DFT results

DFT-PBEsol run on Se1 Sn2 Te1 [No. 123], keeping the Ge2SeTe lattice (remark: without LO-TO splitting) finished: highest optical phonon frequency at Γ = 171 cm^-1
PET-MAD-S 1.6 (machine-learned potential) run on Ge1 Si1 [No. 160], +0.8% isotropic strain within the (0001) plane (remark: without LO-TO splitting) finished: highest optical phonon frequency at Γ = 453 cm^-1; vs experiment: Si0.5Ge0.5 (diamond-type random alloy, Fd-3m): highest zone-centre phonon 490 cm⁻¹ (film, 300 K, Raman scattering)
PET-OMAD-S (machine-learned potential) run on C3 Hf1 N3 Nb5 [No. 8] (remark: without LO-TO splitting) finished: highest optical phonon frequency at Γ = 679 cm^-1
PET-OMat-S (machine-learned potential) run on Fe1 O6 Sr2 Ti1 [No. 123] (remark: without LO-TO splitting) finished: highest optical phonon frequency at Γ = 600 cm^-1
DFT-PBEsol run on α-MoSi2 [No. 139] (remark: without LO-TO splitting) finished: highest optical phonon frequency at Γ = 438 cm^-1; vs experiment: highest zone-centre phonon 440 cm⁻¹ (Raman scattering)
DFT-PBEsol run on BSnN2Cl [I-4m2] (remark: without LO-TO splitting) finished: highest optical phonon frequency at Γ = 1628 cm^-1
MACE-MPA-0 (machine-learned potential) run on C2 Co6 Mg1 Ti1 [No. 123] (remark: without LO-TO splitting) finished: highest optical phonon frequency at Γ = 614 cm^-1
SevenNet-l3i5 (machine-learned potential) run on Cu3 Li1 O2 [No. 166] (remark: without LO-TO splitting) finished: highest optical phonon frequency at Γ = 639 cm^-1